First-principles data

Bi3S3O2 (I4/mmm, No. 139) (+3% uniaxial strain along [100]) was studied in PET-OMAD-S+D3(BJ) (machine-learned potential) (remark: without LO-TO splitting), where its highest Γ-point phonon frequency equals 524 1/cm.
hcp Co (+4.5% shear strain between [1-100] and [0001]) was studied in EAM (force field) (remark: without LO-TO splitting), where its highest Γ-point phonon frequency equals 324 1/cm.
Hg3ZnS2Te2 (Pmm2) (+2.4% biaxial strain in the (001) plane, other dimensions held) was studied in PBEsol (remark: without LO-TO splitting), where its highest Γ-point phonon frequency equals 234 1/cm.
Within r2SCAN, MgGeS2 (R-3m, No. 166) (remark: without LO-TO splitting) is found to have a highest Γ-point phonon frequency of 277 1/cm.
Within PBEsol, Rb2Li2CaZnSe4 (C222) (+2.25% shear strain between [010] and [001]) (remark: without LO-TO splitting) is found to have a highest Γ-point phonon frequency of 400 1/cm.
Within r2SCAN, ZnPdCuSn (I-4m2) (remark: without LO-TO splitting) is found to have a highest Γ-point phonon frequency of 186 1/cm.
Y3Pt2CuAl3 (P-62m, No. 189) was studied in PBEsol (remark: without LO-TO splitting), where its highest Γ-point phonon frequency equals 275 1/cm.
Within HSE06, VMnAl2 (F-43m, No. 216) (remark: without LO-TO splitting) is found to have a highest Γ-point phonon frequency of 434 1/cm.
Within r2SCAN, Ru3Ga (I4/mmm) (on the lattice of Mn3Ga) (remark: without LO-TO splitting) is found to have a highest Γ-point phonon frequency of 262 1/cm.
Within PBEsol, Cs3SeO4F (P-43m, No. 215) (remark: doubtful: two programs disagree under PBEsol; without LO-TO splitting) is found to have a highest Γ-point phonon frequency of 818 1/cm.
Within r2SCAN, BSiPN4 (R3, No. 146) (+4.5% biaxial strain in the (10-10) plane) (remark: without LO-TO splitting) is found to have a highest Γ-point phonon frequency of 1216 1/cm.
Ga7Sb5As2 (R3m, No. 160) (at 2 GPa) was studied in PBEsol (remark: without LO-TO splitting), where its highest Γ-point phonon frequency equals 260 1/cm.
Within r2SCAN, Cu5InF8 (I-4, No. 82) (remark: without LO-TO splitting) is found to have a highest Γ-point phonon frequency of 470 1/cm.
Within PET-OMAD-S (machine-learned potential), CsK2InCl4 (P2/m, No. 10) (on the lattice of RbK2InCl4) (remark: without LO-TO splitting) is found to have a highest Γ-point phonon frequency of 166 1/cm.
Au2N2C2SO (Pm, No. 6) (+2% biaxial strain in the (001) plane) was studied in rVV10 (remark: without LO-TO splitting), where its highest Γ-point phonon frequency equals 2160 1/cm.
SnAs3 (Pmm2, No. 25) was studied in HSEsol (remark: without LO-TO splitting), where its highest Γ-point phonon frequency equals 232 1/cm.
Within PBEsol, MnMgC2O6 (R-3, No. 148) (remark: without LO-TO splitting) is found to have a highest Γ-point phonon frequency of 1422 1/cm.
Within PBEsol, GaS (Pnnm, No. 58) (remark: without LO-TO splitting) is found to have a highest Γ-point phonon frequency of 389 1/cm. Experiment gives GaS (hexagonal layered, P63/mmc) a highest zone-centre phonon of 360 cm⁻¹ (300 K, Raman spectroscopy).
Within r2SCAN, Al5N2PAs2 (R3m, No. 160) (remark: without LO-TO splitting) is found to have a highest Γ-point phonon frequency of 717 1/cm.
Within SevenNet-l3i5 (machine-learned potential), KCuO (I4/mmm, No. 139) (-1.5% biaxial strain in the (001) plane) (remark: without LO-TO splitting) is found to have a highest Γ-point phonon frequency of 589 1/cm.
Within r2SCAN+rVV10, NiO2F2 (P-1, No. 2) (remark: without LO-TO splitting) is found to have a highest Γ-point phonon frequency of 1252 1/cm.
Within PBEsol, Ti4C2AsSe (P-6m2) (remark: without LO-TO splitting) is found to have a highest Γ-point phonon frequency of 604 1/cm.
Within PBEsol, AuInSn (P2/m, No. 10) (remark: without LO-TO splitting) is found to have a highest Γ-point phonon frequency of 144 1/cm.
Within PBEsol, NaLaTi2O6 (R3, No. 146) (remark: without LO-TO splitting) is found to have a highest Γ-point phonon frequency of 818 1/cm.